Computed values

S2W, isolated sheet, uniaxial ΔL/L_0 = +1.6% along the in-plane direction orthogonal to a shortest lattice vector by DFT-PBE => theoretical band gap 1.7 eV
tetragonal O3PbTi, -3.6% biaxial strain parallel to (001) by DFT-HSE06 => theoretical band gap 3.0 eV
AsCNb2 MAX phase, +0.75% biaxial strain parallel to (0001) by LDA (VWN) => theoretical band gap 0.0 eV; vs experimental value: unstrained AsCNb2 (P63/mmc): band gap = 0 eV (a metal, no gap)
MgO2Zn (space group Pmn21), ε = -3% along [010], all other strain components zero by HSE06@PBE => theoretical band gap 3.6 eV; vs experimental value: Mg0.5Zn0.5O (alloy): band gap = 4.5 eV (film, metastable solid solution)
Sr3V2O8 (space group R-3m), +2.4% uniaxial strain along [0001], other dimensions held by DFT-HSE06 => theoretical band gap 5.2 eV; vs experimental value: unstrained Sr3V2O8 (rhombohedral, R-3m): optical gap = 3.85 eV (fundamental absorption boundary, optical absorption)
Mg3O4Zn (space group Pm-3m), -4.5% axial strain in the [111] direction by HSE06@PBE => theoretical band gap 4.1 eV
Nb3TiO8 (space group P2/m) by DFT (LDA) => theoretical band gap 0.0 eV
rutile-type ZrO2 (space group P42/mnm) by HSE06@PBE => theoretical band gap 5.5 eV; vs experimental value: ZrO2 (phase not stated): band gap = 5.8 eV (indirect)
Ca2SO (space group P4/mmm) by DFT-PBE => theoretical band gap 2.3 eV
Co3Cu4Pt (space group P3m1) by DFT-r2SCAN => theoretical band gap 0.0 eV
Sr2ScReO6 (space group Fm-3m), +2.25% biaxial strain in the (001) plane, other dimensions held by optB86b-vdW => theoretical band gap 0.0 eV
O5SnW (space group Pm), +1% biaxial strain parallel to (001) by PBE0@PBE => theoretical band gap 2.7 eV
PtPdSi2 (space group Pmn21), -3% biaxial strain in the (001) plane by TPSS => theoretical band gap 0.0 eV
Cd4PbSe5 (space group Imm2) by vdW-DF2 => theoretical band gap 1.4 eV
hexagonal Nb5Si3, -3% biaxial strain parallel to (11-20) by DFT-PBE => theoretical band gap 0.0 eV; vs experimental value: unstrained Nb5Si3 (I4/mcm): band gap = 0 eV (metallic, no gap)
SrAgOF (space group P4/nmm), at 2 GPa by GLLB-SC => theoretical band gap 1.6 eV